DFT results

WC gives cubic Zr3ScRu4 (Im-3m) a density of states within about 0.4 eV of the Fermi energy of 0.314 states/eV per atom.
DFT (LDA) gives antifluorite Na2S (Fm-3m) a CBM effective mass of 0.27 m0.
In experiments on unstrained CaZn2Sb2 (P-3m1), the volume is 25.50 Å³/atom (diffraction). DFT (r2SCAN) predicts that trigonal CaZn2Sb2 (P-3m1) (under biaxial strain of -0.5% in the (0001) plane) has a volume of 25 Å³/atom.
r2SCAN+D3(BJ) gives tetragonal LiBGeO4 (I-4) a calculated band gap of 5.3 eV.
Stillinger-Weber (force field) gives tetragonal Hg2STe (P-4m2) a volume of 29 Å³/atom.
DFT (PBEsol) gives hexagonal KSnAs (P6_3mc) a wavenumber of the lowest-lying optical phonon at the Brillouin zone centre (negative if imaginary) of 33.81 cm^-1, an average κ_L at 300 K of 2.664 W/m·K, a κ_ph(300 K) perpendicular to the c axis of 3.176 W/m·K, a κ_L,c(300 K) of 1.640 W/m·K and a direction-averaged lattice contribution to the thermal conductivity at 300 K with every element isotopically pure of 2.699 W/m·K.
DFT (PBEsol) gives tetragonal CsAuCl3 perovskite (I4/mmm) (remark: doubtful) a mean NN distance of 2.592 Å and a first-shell ⟨d⟩ at the Cl site of 2.320 Å.
In experiments on Sb (amorphous) at ambient pressure, the band gap is 0.1 eV. PBE+SOC gives rhombohedral Sb (under an applied pressure of 1 GPa) a calculated band gap of 0.0 eV.